Simulation summary

We ran r2SCAN+rVV10 on GaCuCaBa (No. 160) and found that its DOS near EF (about ±0.2 eV) is 0.725 states/eV per atom and its average electron speed at the Fermi level is 3.272 10⁵ m/s.

When AlIn3NP3 (No. 8) is calculated with PET-OMat-S (machine-learned potential), the volume is 22 A^3/atom.

We ran BEEF-vdW on Sr2SnPbSi (Pm) and found that its formation enthalpy is -0.4 eV atom⁻¹.

When HfAsN (P4/nmm) is calculated with HSE, the volume is 17 A^3/atom.

When Zn2Pt2IrNiTa2 (No. 21) is calculated with SevenNet-l3i5 (machine-learned potential), the formation enthalpy is -0.5 eV atom⁻¹.

When quaternary Heusler SnNiCoMn (No. 216) ((001) biaxial strain, ε = -0.5%) is calculated with DFT-LDA, the net magnetic moment μ is 1.2 μB per atom. In the lab, unstrained SnNiCoMn (F-43m) shows a saturation moment per atom of 1.2 μB (5 K, magnetisation isotherm to 50 kOe).

We ran GGA-PBEsol on AlPbO3 (P-31m) and found that its computed VBM–CBM gap is 0.2 eV.

When Nb2CuCS2 (P3m1) is calculated with PET-OMat-S (machine-learned potential) (remark: without LO-TO splitting), the highest phonon wavenumber at q = 0 (without LO–TO splitting) is 594 cm^-1.

When Al2CaGe2 (No. 12) is calculated with TM, the DOS near EF (about ±0.4 eV) is 0.125 states/eV per atom.

When Cu3SbSe4 (No. 121) is calculated with HISS (remark: doubtful), the computed lowest direct band-gap energy E_dir is 0.259 eV. In the lab, it shows a band gap of 0.3 eV (stannite type, 298 K).

When ZrHf2N (No. 65) (ε = +2.4% along [010], all other strain components zero) is calculated with r²SCAN, the DOS near EF (about ±0.2 eV) is 0.442 states/eV per atom, the average electron speed at the Fermi level is 4.039 10⁵ m/s, the strain-induced change in total energy is 8.186 meV atom⁻¹ and the uniaxial normal stress (compression negative) is 5.972 GPa.

We ran MACE-MPA-0+D3(BJ) (machine-learned potential) on ScYCO (No. 186) and found that its formation enthalpy is -1.9 eV atom⁻¹.

We ran MACE-MPA-0 (machine-learned potential) on CuIrHfSc (No. 216) and found that its volume is 17 A^3/atom.

We ran r²SCAN on LT-PtTiGe ((110) biaxial strain, ε = -3%) and found that its low-frequency dielectric constant is 22.

We ran GGA-PBEsol on silver indium telluride (No. 166) (cell parameters taken from AgBiTe2) and found that its average electron speed at the Fermi level is 6.127 10⁵ m/s.

We ran GGA-PBEsol on ZnCaSrS3 (No. 15) and found that its formation enthalpy is -1.6 eV atom⁻¹.